First-principles data

In the lab, In0.5Ga0.5N (alloy, wurtzite, P63mc) shows a band gap of 1.75 eV (film, 295 K, optical absorption).
Task: estimate the LDA result for InGaN2 [P-4m2] (+4.5% uniaxial strain along [001], other dimensions held).
Answer: calculated lowest direct band-gap energy E_dir 0.232 eV

Q: What does vdW-DF-cx give for Ti3Cr3S [Cm] (under biaxial strain of +1.6% in the (010) plane)?
A: The density of states within about 0.2 eV of the Fermi energy is 0.731 states/eV per atom.